DFT results

Hf9Ta5O12H10 (#115) by a learned potential, on a structure that the potential relaxed and DFT didn't → volume by a learned potential, on a structure that it relaxed and DFT didn't 10.38 Å³ per atom, formation energy by a learned potential, on a structure that it relaxed and DFT didn't -2.052 eV per atom, energy above rivals by a learned potential, on a structure that it relaxed and DFT didn't 85 meV per atom
silver indium iodide Ag2InI5 (#5) by a learned potential, on a structure that the potential relaxed and DFT didn't → volume by a learned potential, on a structure that it relaxed and DFT didn't 37.09 Å³ per atom, formation energy by a learned potential, on a structure that it relaxed and DFT didn't -0.436 eV per atom, energy above rivals by a learned potential, on a structure that it relaxed and DFT didn't 32 meV per atom
lithium cobalt iron sulfide Li4CoFeS4 (#1) by a learned potential, on a structure that the potential relaxed and DFT didn't → volume by a learned potential, on a structure that it relaxed and DFT didn't 16.60 Å³ per atom, formation energy by a learned potential, on a structure that it relaxed and DFT didn't -1.062 eV per atom, energy above rivals by a learned potential, on a structure that it relaxed and DFT didn't 73 meV per atom
TiNiPd6Te (I4/mmm) by a learned potential, on a structure that the potential relaxed and DFT didn't → volume by a learned potential, on a structure that it relaxed and DFT didn't 15.23 Å³ per atom, formation energy by a learned potential, on a structure that it relaxed and DFT didn't -0.422 eV per atom, energy above rivals by a learned potential, on a structure that it relaxed and DFT didn't 29 meV per atom
Be2AsN3 (#36) by a learned potential, on a structure that the potential relaxed and DFT didn't → volume by a learned potential, on a structure that it relaxed and DFT didn't 8.51 Å³ per atom, formation energy by a learned potential, on a structure that it relaxed and DFT didn't -0.688 eV per atom, energy above rivals by a learned potential, on a structure that it relaxed and DFT didn't 6 meV per atom
lanthanum iron oxide La4Fe6O15 (#1) by a learned potential, on a structure that the potential relaxed and DFT didn't → volume by a learned potential, on a structure that it relaxed and DFT didn't 13.44 Å³ per atom, formation energy by a learned potential, on a structure that it relaxed and DFT didn't -2.560 eV per atom, energy above rivals by a learned potential, on a structure that it relaxed and DFT didn't 90 meV per atom
scandium iron silicide Sc4FeSi (#97) by a learned potential, on a structure that the potential relaxed and DFT didn't → volume by a learned potential, on a structure that it relaxed and DFT didn't 19.63 Å³ per atom, formation energy by a learned potential, on a structure that it relaxed and DFT didn't -0.317 eV per atom, energy above rivals by a learned potential, on a structure that it relaxed and DFT didn't 83 meV per atom
iron rhodium aluminum boride FeRh4Al2B (#38) by a learned potential, on a structure that the potential relaxed and DFT didn't → volume by a learned potential, on a structure that it relaxed and DFT didn't 12.41 Å³ per atom, formation energy by a learned potential, on a structure that it relaxed and DFT didn't -0.632 eV per atom, energy above rivals by a learned potential, on a structure that it relaxed and DFT didn't 77 meV per atom
Li8MgRh2BeH8 (#99) by a learned potential, on a structure that the potential relaxed and DFT didn't → volume by a learned potential, on a structure that it relaxed and DFT didn't 9.06 Å³ per atom, formation energy by a learned potential, on a structure that it relaxed and DFT didn't -0.438 eV per atom, energy above rivals by a learned potential, on a structure that it relaxed and DFT didn't 52 meV per atom
BiNbO4 (P31) by a learned potential, on a structure that the potential relaxed and DFT didn't → volume by a learned potential, on a structure that it relaxed and DFT didn't 19.65 Å³ per atom, formation energy by a learned potential, on a structure that it relaxed and DFT didn't -2.034 eV per atom, energy above rivals by a learned potential, on a structure that it relaxed and DFT didn't 206 meV per atom; vs experiment: BiNbO4 (P-1): volume 13.55 Å³/atom (diffraction)
Y8Co10Si2H13 (P-4m2) by a learned potential, on a structure that the potential relaxed and DFT didn't → volume by a learned potential, on a structure that it relaxed and DFT didn't 12.18 Å³ per atom, formation energy by a learned potential, on a structure that it relaxed and DFT didn't -0.538 eV per atom, energy above rivals by a learned potential, on a structure that it relaxed and DFT didn't 65 meV per atom
intermetallic LaCo2Al (#63) by a learned potential, on a structure that the potential relaxed and DFT didn't → volume by a learned potential, on a structure that it relaxed and DFT didn't 18.02 Å³ per atom, formation energy by a learned potential, on a structure that it relaxed and DFT didn't -0.106 eV per atom, energy above rivals by a learned potential, on a structure that it relaxed and DFT didn't 218 meV per atom
Li6SbH2Cl (#225) by a learned potential, on a structure that the potential relaxed and DFT didn't → volume by a learned potential, on a structure that it relaxed and DFT didn't 13.38 Å³ per atom, formation energy by a learned potential, on a structure that it relaxed and DFT didn't -0.832 eV per atom, energy above rivals by a learned potential, on a structure that it relaxed and DFT didn't 81 meV per atom
LiB2C5N (#62) by a learned potential, on a structure that the potential relaxed and DFT didn't → volume by a learned potential, on a structure that it relaxed and DFT didn't 8.56 Å³ per atom, formation energy by a learned potential, on a structure that it relaxed and DFT didn't -0.361 eV per atom, energy above rivals by a learned potential, on a structure that it relaxed and DFT didn't 91 meV per atom
Y2IrSe5 (P21/m) by a learned potential, on a structure that the potential relaxed and DFT didn't → volume by a learned potential, on a structure that it relaxed and DFT didn't 23.70 Å³ per atom, formation energy by a learned potential, on a structure that it relaxed and DFT didn't -1.358 eV per atom, energy above rivals by a learned potential, on a structure that it relaxed and DFT didn't 167 meV per atom
Zr3V5Bi (P63/mmc) by a learned potential, on a structure that the potential relaxed and DFT didn't → volume by a learned potential, on a structure that it relaxed and DFT didn't 17.94 Å³ per atom, formation energy by a learned potential, on a structure that it relaxed and DFT didn't -0.076 eV per atom, energy above rivals by a learned potential, on a structure that it relaxed and DFT didn't 75 meV per atom
IrPdAs (P4/nmm) by a learned potential, on a structure that the potential relaxed and DFT didn't → volume by a learned potential, on a structure that it relaxed and DFT didn't 15.54 Å³ per atom, formation energy by a learned potential, on a structure that it relaxed and DFT didn't -0.277 eV per atom, energy above rivals by a learned potential, on a structure that it relaxed and DFT didn't 93 meV per atom
Mg2HBO4 (#4) by a learned potential, on a structure that the potential relaxed and DFT didn't → volume by a learned potential, on a structure that it relaxed and DFT didn't 12.47 Å³ per atom, formation energy by a learned potential, on a structure that it relaxed and DFT didn't -2.632 eV per atom, energy above rivals by a learned potential, on a structure that it relaxed and DFT didn't 65 meV per atom
tantalum rhenium cobalt boride TaRe3Co8B4 (#6) by a learned potential, on a structure that the potential relaxed and DFT didn't → volume by a learned potential, on a structure that it relaxed and DFT didn't 10.09 Å³ per atom, formation energy by a learned potential, on a structure that it relaxed and DFT didn't -0.232 eV per atom, energy above rivals by a learned potential, on a structure that it relaxed and DFT didn't 44 meV per atom
copper manganese titanium oxide Cu2MnTiO6 (#201) by a learned potential, on a structure that the potential relaxed and DFT didn't → volume by a learned potential, on a structure that it relaxed and DFT didn't 9.45 Å³ per atom, formation energy by a learned potential, on a structure that it relaxed and DFT didn't -1.753 eV per atom, energy above rivals by a learned potential, on a structure that it relaxed and DFT didn't 86 meV per atom
SrBC2 (#127) by a learned potential, on a structure that the potential relaxed and DFT didn't → volume by a learned potential, on a structure that it relaxed and DFT didn't 13.51 Å³ per atom, formation energy by a learned potential, on a structure that it relaxed and DFT didn't -0.237 eV per atom, energy above rivals by a learned potential, on a structure that it relaxed and DFT didn't 76 meV per atom
iron beryllium hydride FeBe2H6 (#14) by a learned potential, on a structure that the potential relaxed and DFT didn't → volume by a learned potential, on a structure that it relaxed and DFT didn't 6.18 Å³ per atom, formation energy by a learned potential, on a structure that it relaxed and DFT didn't -0.005 eV per atom, energy above rivals by a learned potential, on a structure that it relaxed and DFT didn't 81 meV per atom
Mg2BCO5NH2 (#30) by a learned potential, on a structure that the potential relaxed and DFT didn't → volume by a learned potential, on a structure that it relaxed and DFT didn't 12.55 Å³ per atom, formation energy by a learned potential, on a structure that it relaxed and DFT didn't -1.972 eV per atom, energy above rivals by a learned potential, on a structure that it relaxed and DFT didn't 91 meV per atom
ruthenium silicide Ru4Si5 (#83) by a learned potential, on a structure that the potential relaxed and DFT didn't → volume by a learned potential, on a structure that it relaxed and DFT didn't 13.20 Å³ per atom, formation energy by a learned potential, on a structure that it relaxed and DFT didn't -0.428 eV per atom, energy above rivals by a learned potential, on a structure that it relaxed and DFT didn't 211 meV per atom
K2Be2Ta2SiO10 (#8) by a learned potential, on a structure that the potential relaxed and DFT didn't → volume by a learned potential, on a structure that it relaxed and DFT didn't 11.00 Å³ per atom, formation energy by a learned potential, on a structure that it relaxed and DFT didn't -2.959 eV per atom, energy above rivals by a learned potential, on a structure that it relaxed and DFT didn't 89 meV per atom
Ta2Co5IrB2 (C2/m) by a learned potential, on a structure that the potential relaxed and DFT didn't → volume by a learned potential, on a structure that it relaxed and DFT didn't 11.03 Å³ per atom, formation energy by a learned potential, on a structure that it relaxed and DFT didn't -0.356 eV per atom, energy above rivals by a learned potential, on a structure that it relaxed and DFT didn't 78 meV per atom
AlB3C3 (#167) by a learned potential, on a structure that the potential relaxed and DFT didn't → volume by a learned potential, on a structure that it relaxed and DFT didn't 8.74 Å³ per atom, formation energy by a learned potential, on a structure that it relaxed and DFT didn't -0.048 eV per atom, energy above rivals by a learned potential, on a structure that it relaxed and DFT didn't 101 meV per atom
MgPd5P4 (P-3m1) by a learned potential, on a structure that the potential relaxed and DFT didn't → volume by a learned potential, on a structure that it relaxed and DFT didn't 15.83 Å³ per atom, formation energy by a learned potential, on a structure that it relaxed and DFT didn't -0.346 eV per atom, energy above rivals by a learned potential, on a structure that it relaxed and DFT didn't 240 meV per atom
lanthanum cobalt antimonide La2CoSb3 (#2) by a learned potential, on a structure that the potential relaxed and DFT didn't → volume by a learned potential, on a structure that it relaxed and DFT didn't 27.58 Å³ per atom, formation energy by a learned potential, on a structure that it relaxed and DFT didn't -0.927 eV per atom, energy above rivals by a learned potential, on a structure that it relaxed and DFT didn't 99 meV per atom
Li5AsH2 (I4/mcm) by a learned potential, on a structure that the potential relaxed and DFT didn't → volume by a learned potential, on a structure that it relaxed and DFT didn't 12.82 Å³ per atom, formation energy by a learned potential, on a structure that it relaxed and DFT didn't -0.544 eV per atom, energy above rivals by a learned potential, on a structure that it relaxed and DFT didn't 109 meV per atom
Re2MnC (P-6m2) by a learned potential, on a structure that the potential relaxed and DFT didn't → volume by a learned potential, on a structure that it relaxed and DFT didn't 11.58 Å³ per atom, formation energy by a learned potential, on a structure that it relaxed and DFT didn't 0.115 eV per atom, energy above rivals by a learned potential, on a structure that it relaxed and DFT didn't 165 meV per atom
lanthanum bismuth oxide LaBiO4 (#14) by a learned potential, on a structure that the potential relaxed and DFT didn't → volume by a learned potential, on a structure that it relaxed and DFT didn't 14.53 Å³ per atom, formation energy by a learned potential, on a structure that it relaxed and DFT didn't -2.178 eV per atom, energy above rivals by a learned potential, on a structure that it relaxed and DFT didn't -19 meV per atom